First-principles data

With BEEF-vdW, we obtain for B20 NiSi a D(E) averaged from about 0.2 eV below to about 0.2 eV above EF of 0.353 states/eV per atom.

With DD-r2SCANH, we obtain for Cs2TeBr4I2 (I4/mmm) a calculated lowest direct bandgap of 3.454 eV.

Calculations on CdSnZn2Te4 (C2/m) with r2SCAN+SOC yield a D(E) averaged from about 0.2 eV below to about 0.2 eV above EF of 0.148 states/eV per atom.

Calculations on D022 NbPd3 (I4/mmm) with r2SCAN-L yield a D(E) averaged from about 0.2 eV below to about 0.2 eV above EF of 0.507 states/eV per atom and an average vF of 4.393 10⁵ m/s.

Calculations on Li2Ga2Se3Te (C2) with r2SCAN+D3(BJ) yield a calculated bandgap energy of 2.50 eV.

Calculations on α-SnS (Pnma) with PBEsol (remark: doubtful: it relaxed to a cell whose proportions differ from the given one's by over 8%) yield a cell volume per atom of 23.4 Å³/atom. In the lab, it shows a volume of 24.54 Å³/atom (diffraction).

Calculations on K2ZnS2 (Ibam) with HSE06 yield a calculated bandgap energy of 3.74 eV. As measured, K2ZnS2 (Ibam) has an optical gap of 3.9 eV (powder, diffuse reflectance).

With PET-MAD-S 1.6+D3(BJ) (machine-learned potential), we obtain for KLiS (P-6m2) a K0 of 30 GPa.